2H-GaSb; PET-OMat-S (machine-learned potential); cell volume per atom 30.0 Å³/atom
BaMg$_3$La$_2$ in P4/mmm, -3% uniaxial strain along [110]; PET-OMAD-S (machine-learned potential); cell volume per atom 32.5 Å³/atom
RaTe in Fm-3m; SCAN+rVV10; cell volume per atom 46.9 Å³/atom
ordered Hg$_{0.2}$Zn$_{0.8}$Te in R3m, at 1 GPa; LDA; cell volume per atom 28.7 Å³/atom
CaF$_2$ in Fm$\bar{3}$m; r2SCAN+SOC; cell volume per atom 13.4 Å³/atom [measured: volume 13.59 Å³/atom (298 K, diffraction)]
Li3LaSb2 in P-3m1; LAK; cell volume per atom 24.1 Å³/atom
BaSrPtGa in R3m, at 2 GPa; HSE03; cell volume per atom 33.5 Å³/atom
SeS in P1, -1.5% biaxial strain in the (010) plane; rVV10 (remark: doubtful: it relaxed to a cell whose proportions differ from the given one's by over 8%); cell volume per atom 25.1 Å³/atom
TiW in P4/nmm; rSCAN; cell volume per atom 16.3 Å³/atom
ordered Ge$_{0.375}$Si$_{0.625}$ in I$\bar{4}$2m; GFN1-xTB (tight binding); cell volume per atom 22.8 Å³/atom
SnI$_2$ in P3m1; r2SCAN+rVV10; cell volume per atom 40.7 Å³/atom
Zr$_2$Si in I4/mcm; r²SCAN; cell volume per atom 19.4 Å³/atom [measured: volume 19.29 Å³/atom (diffraction)]
Sr$_3$N$_2$ in P$\bar{3}$m1; PBEsol; cell volume per atom 24.3 Å³/atom
Zn$_3$PI$_3$ in Pm; PET-OMat-S (machine-learned potential); cell volume per atom 31.2 Å³/atom
Pb$_4$CdSe$_2$Te$_3$ in R3m; GFN1-xTB (tight binding); cell volume per atom 28.2 Å³/atom
stannite-type Ag$_2$ZnSnS$_4$, +1.5% biaxial strain in the (001) plane; PET-OMAD-S (machine-learned potential); cell volume per atom 22.5 Å³/atom